DFT results

Ba2ZnF6 (space group Cmce) by PBEsol => volume 14.8 Å³ per atom
tetragonal calcium tungsten oxide by r²SCAN => volume 13.0 Å³ per atom; vs experiment: volume = 13.04 Å³/atom (298 K, diffraction)
silicon disulfide (space group I212121) by r²SCAN => volume 21.6 Å³ per atom; vs experiment: SiS2 (I-42d): volume = 21.34 Å³/atom (diffraction)
Sc16Sn4O19F18 (space group P1) by HSE06+D3 => volume 11.8 Å³ per atom
AcAl11GeO17N2 (space group Cmc21) by r²SCAN => volume 9.4 Å³ per atom
ScZrF7 (space group P1) by r²SCAN => volume 13.2 Å³ per atom
ThNi (space group Pnma) by r²SCAN => volume 21.4 Å³ per atom; vs experiment: volume = 21.61 Å³/atom (diffraction)
1T-germanium(IV) sulfide (space group P-3m1) by r2SCAN+rVV10 => volume 19.8 Å³ per atom; vs experiment: GeS2 (I-42d): volume = 22.88 Å³/atom (diffraction)